Computed values

ZnSnCSe (I212121, no. 24), +0.75% uniaxial strain along [010] | PBE | distance from carbon to the furthest atom in its first coordination sphere: 2.185 Å | average lateral strain: -0.276 %
B2 TiCo | PBE | a: 2.981 Å | minimum distance from Co to any other atom: 2.582 Å [experiment: a = 2.991 Å (bcc, X-ray diffraction)]
InBN2 (P3m1), at 6 GPa | GW (G0W0 from LDA) | calculated smallest valence-to-conduction band gap at the same k-point: 1.608 eV
wurtzite InN (P63mc), -0.75% biaxial strain in the (10-10) plane | GFN1-xTB (tight binding) | atomic volume: 17.3 Å³/atom [experiment: unstrained InN (P63mc): volume 15.39 Å³/atom (diffraction)]
potassium chromium oxide KCr3O8 (C2/m, no. 12), +2% uniaxial strain along [001], other dimensions held | PBEsol | nearest-neighbor distance averaged over all atoms: 1.766 Å | minimum first-shell distance around Cr: 1.608 Å | distance from chromium to the furthest atom in its first coordination sphere: 1.924 Å
Mo2SSe3 (P3m1) | PBE+D3(BJ) | a: 3.242 Å | c-axis length: 25.09 Å | density ρ: 6.702 g/cc | nearest-neighbor distance averaged over all atoms: 2.485 Å | minimum first-shell distance around Se: 2.518 Å | distance from selenium to the furthest atom in its first coordination sphere: 2.528 Å
ordered Sn0.125Ge0.875 (P3m1, no. 156) | PET-MAD-S 1.6 (machine-learned potential) | atomic volume: 24.6 Å³/atom
thallium manganese cobalt chloride Tl2MnCoCl6 (P-3m1, no. 164) | PBE | atomic volume: 26.3 Å³/atom
ScGeBi3Se7 (P3m1, no. 156), +3.6% shear strain between [0001] and [11-20] | HSEsol | calculated smallest valence-to-conduction band gap at the same k-point: 1.047 eV
In2GaNSb2 (P3m1, no. 156) | PBE (remark: without LO-TO splitting) | highest optical phonon frequency at Γ: 473 cm-1
gallium scandium oxide Ga3ScO6 (Cm, no. 8) | PBEsol | minimum first-shell distance around Ga: 1.835 Å | distance from gallium to the furthest atom in its first coordination sphere: 2.101 Å
bismuth manganese oxide BiMnO3 (P4mm, no. 99), at 6 GPa | LDA | net magnetic moment μ: 0.74 μB/atom [experiment: BiMnO3 (monoclinic distorted perovskite, C2/c) at ambient pressure: saturation moment per atom 0.784 μB (magnetization)]
lanthanum lutetium fluoride LaLuF6 (P2/m, no. 10) | PBE | a: 4.485 Å | b: 4.050 Å | c-axis length: 7.009 Å | density ρ: 5.581 g/cc | nearest-neighbor distance averaged over all atoms: 2.271 Å | lattice parameter β (conventional cell): 90.52 deg
Ag-Cu-Au-Sn compound Ag3CuAu2Sn2 (Amm2, no. 38) | WC | calculated energy band gap: 0.00 eV
niobium vanadium nitride NbVN2 (Pmm2, no. 25), +1.5% biaxial strain in the (001) plane | PBEsol | a: 2.791 Å | b: 2.881 Å | c-axis length: 4.854 Å | density ρ: 7.313 g/cc | nearest-neighbor distance averaged over all atoms: 2.128 Å | minimum first-shell distance around N: 2.098 Å
ordered Ba0.5Ca0.5TiO3 (P4/mmm, no. 123) | LDA | calculated energy band gap: 1.72 eV
rutile GeO2 (P42/mnm) | HSE06@PBE | calculated energy band gap: 3.46 eV [experiment: band gap 4.6 eV (rutile)]
La-Hg compound LaHg2 (P6/mmm, no. 191) | PBE | density of states N(E) averaged over approximately EF ± 0.2 eV: 0.765 states/eV per atom | ⟨vF⟩: 5.057 10⁵ m/s
lanthanum scandium oxide LaScO3 (P21/m, no. 11) | PBE | effective mass of electrons: 0.78 m0
CsCl-type RuAl, -1.2% biaxial strain in the (001) plane | PBE | calculated energy band gap: 0.00 eV [experiment: unstrained RuAl (Pm-3m): band gap 0 eV (metallic, no gap)]
In-Bi compound InBi (P4/nmm, no. 129) | LDA | density of states N(E) averaged over approximately EF ± 0.2 eV: 0.272 states/eV per atom
B1 ZrN | LDA (remark: without LO-TO splitting) | highest optical phonon frequency at Γ: 513 cm-1
ordered Y5Ge1.5Si1.5 (P-62m, no. 189) | r2SCAN (remark: doubtful: the average over energy may be far from the value at the Fermi level itself, and can even change the other way) | density of states N(E) averaged over approximately EF ± 0.4 eV: 0.528 states/eV per atom
zinc vanadium germanide Zn2VGe2 (Imm2, no. 44) | PBEsol | atomic volume: 16.7 Å³/atom